According to r²SCAN, Sn2Pb3O7 [#167] has a mean electron mass of 1.15 electron masses. According to SevenNet-l3i5 (machine-learned potential), SnAl2MgO6 [#146] has a shear modulus (Hill average) of 98.46 GPa, a Young's modulus (Hill average) of 249.8 GPa, an elastic constant C11 of 346.9 GPa, an elastic constant C12 of 138.9 GPa, an elastic constant C13 of 91.47 GPa and an elastic constant C33 of 293.4 GPa. According to HSE, GdVO4 [I41/amd] (+1.5% biaxial strain in the (100) plane, other dimensions held) has a computed band gap of 4.38 eV. At the MACE-MPA-0 (machine-learned potential) level, SrCo2SiGe [I4mm] (remark: without LO-TO splitting) shows a top optical phonon of 330 cm⁻¹. Measurements on CoMnGe (Pnma) find a saturation moment per atom of 1.29 μB (polycrystal, 2 K, magnetometry to 7 T). According to r²SCAN, orthorhombic CoMnGe has a net moment of 1.34 μB per atom. At the MACE-MPA-0 (machine-learned potential) level, BaCa2ZnSnSiO8 [P3] shows a volume of 14.2 Å³ per atom. At the vdW-DF2 level, Zn2BaSi [#160] (remark: doubtful: it includes the strain energy of another functional's geometry) shows an energy of formation of -0.14 eV per atom. At the GGA-PBEsol level, Ge2STe [#26] shows a density of 5.448 g/cm³, a mean distance to the nearest neighbour of 2.524 Å, a lattice constant a of 3.882 Å, a lattice constant b of 5.859 Å, a lattice constant c of 8.171 Å and a mean distance from the Ge site to its first shell of neighbours of 2.855 Å. According to DD-r2SCANH, C4H12F4O2Te2Sn2 [#2] has a computed band gap of 5.85 eV. According to GGA-PBEsol, Be2Hg2MgTe5 [#160] (at a pressure of 2 GPa) has a mean electron mass of 0.09 electron masses. According to r2SCAN+SOC, Ga6InAs7 [#146] (remark: doubtful: it includes the strain energy of another functional's geometry) has an energy of formation of -0.44 eV per atom. According to MS-PBEl, MnAg3F7 [#8] has a computed band gap of 1.30 eV.